First-principles data

GFN1-xTB (tight binding) run on ordered W0.75Mo0.25Se2 (space group Pmm2), [010] axis strained uniaxially by +1.5% finished: volume = 19.3 Å³ per atom
LDA run on SnSi2 (space group I-4m2), +1.6% biaxial strain in the (110) plane (remark: doubtful: the gap is so narrow that the bands may be crossed or inverted) finished: calculated band gap = 0.11 eV
PBEsol run on TaPb2ScO6 (space group Amm2), [001] axis strained uniaxially by +0.5% finished: lowest optical phonon at the zone centre (negative if imaginary) = 45.39 cm⁻¹
HSE06@PBE run on Cd7ZnTe8 (space group P3m1) finished: calculated band gap = 1.46 eV
WC run on Cd2SO (space group P4/mmm) finished: calculated band gap = 0.00 eV
PW91 run on Co4HfAl3 (space group Im-3m) finished: density of states within about 0.2 eV of the Fermi level = 0.530 states/eV per atom, spin polarisation near the Fermi level = 42.24 %, largest spin moment on one atom = 0.279 μB
MACE-MPA-0 (machine-learned potential) run on WMoN2 (space group Cc), -3% biaxial strain in the (001) plane (remark: doubtful) finished: volume = 9.5 Å³ per atom
SevenNet-0 (machine-learned potential) run on In4ZnMgN4F4 (space group F-43m) finished: shear modulus (Hill average) = 24.94 GPa, Young's modulus (Hill average) = 68.02 GPa, elastic constant C11 = 105.9 GPa, elastic constant C12 = 71.87 GPa, elastic constant C44 = 32.22 GPa, Poisson's ratio (Hill average) = 0.364
PBEsol run on CoHgOSe (space group P3m1) (remark: not the ground state; doubtful) finished: density = 8.692 g/cm³
PBE run on NiRu (space group R-3m) finished: volume = 12.6 Å³ per atom
LDA run on LiCu2Ni (space group P4/mmm) finished: bulk modulus = 142 GPa
PBEsol run on ZrLi (space group Pm-3m), on the lattice of ZrRu finished: mean distance to the nearest neighbour = 2.799 Å, mean distance from the Li site to its 8 nearest neighbours = 2.799 Å
PBE run on AlYO3 (space group R-3c), biaxially strained by +3% in the (0001) plane (remark: doubtful) finished: birefringence (extraordinary less ordinary index) = -0.064 [observed: unstrained AlYO3 (Pnma): size of the birefringence 0.017 (single crystal, at 589 nm)]
PBEsol run on Y3ScCu4 (space group Im-3m), +1.5% biaxial strain in the (001) plane finished: density of states within about 0.2 eV of the Fermi level = 0.668 states/eV per atom
r2SCAN run on Ge7Sn (space group Cm) (remark: doubtful: it includes the strain energy of another functional's geometry) finished: energy of formation = 0.05 eV per atom
r2SCAN run on ZnHgCdTe3 (space group Imm2), biaxially strained by +3% in the (001) plane finished: lattice constant a = 4.655 Å, lattice constant b = 4.664 Å, lattice constant c = 18.59 Å, density = 6.262 g/cm³, mean distance to the nearest neighbour = 2.774 Å, shortest distance from Te to its first shell of neighbours = 2.703 Å
PBE run on Zr2LaKO6 (space group Pmma), biaxially strained by -1.5% in the (001) plane finished: lattice constant a = 5.752 Å, lattice constant b = 8.212 Å, lattice constant c = 5.900 Å, density = 5.440 g/cm³, mean distance to the nearest neighbour = 2.177 Å, shortest distance from O to its first shell of neighbours = 2.045 Å
optB88-vdW run on ordered PtGe0.25Si0.75 (space group P2_1) finished: energy of formation = -0.52 eV per atom
PBEsol run on TlBi (space group Pm-3m) finished: lattice constant a = 3.885 Å, density = 11.71 g/cm³, mean distance to the nearest neighbour = 3.364 Å, shortest distance from Bi to its first shell of neighbours = 3.364 Å, longest distance from Bi to its first shell of neighbours = 3.364 Å [observed: a = 3.99 Å (CsCl type (B2))]
rev-vdW-DF2 run on Sn4S2SeTe (space group Pm), biaxially strained by +0.5% in the (100) plane finished: volume = 27.9 Å³ per atom
PBE run on YTaO4 (space group P21), -0.5% biaxial strain in the (010) plane finished: energy relative to the unstrained cell = 0.563 meV/atom, mean in-plane stress, positive in tension = -1.250 GPa
BLYP run on ordered CdSe0.5Te0.5 (space group R3m) finished: elastic Debye temperature = 162.2 K
SevenNet-0 (machine-learned potential) run on Ge4S2SeTe (space group Pmmm) finished: lowest optical phonon at the zone centre (negative if imaginary) = -174.0 cm⁻¹
PBEsol run on tetragonal NbKO3, [110] axis strained uniaxially by -2.25% finished: volume = 12.7 Å³ per atom [observed: unstrained NbKO3 (P4mm): volume 12.98 Å³/atom (diffraction)]
PBE+D3(BJ) run on ReMoW2Te8 (space group Pm), pressurized to 6 GPa finished: lattice constant a = 6.214 Å, lattice constant b = 3.393 Å, lattice constant c = 12.82 Å, density = 10.33 g/cm³, mean distance to the nearest neighbour = 2.692 Å, shortest distance from Re to its first shell of neighbours = 2.655 Å
PBE run on ordered Sc0.75Ga0.25N (space group Pm) finished: volume = 13.1 Å³ per atom
PBEsol run on SnPb7S4Se4 (space group Cmmm) finished: calculated band gap = 0.00 eV
PBEsol+D3(BJ) run on Ga8Te2Se3S3 (space group Cm) finished: hole mass (harmonic mean over directions) = 0.342 m_e
r2SCAN+D3(BJ) run on NbWSSe3 (space group P3m1) finished: density of states within about 0.2 eV of the Fermi level = 0.504 states/eV per atom
PET-OMat-S (machine-learned potential) run on wurtzite CuCl (space group P6_3mc), biaxially strained by -3% in the (0001) plane finished: energy relative to the unstrained cell = 6.446 meV/atom, mean in-plane stress, positive in tension = -1.698 GPa
AM05 run on Ni4Pd4PtFe3 (space group Pmm2), [100]–[010] shear strain: +1.5% finished: net moment = 1.13 μB per atom
HSE06@PBE run on Ba3SrTa2O9 (space group P-3m1), -4.5% biaxial strain in the (0001) plane finished: calculated band gap = 4.99 eV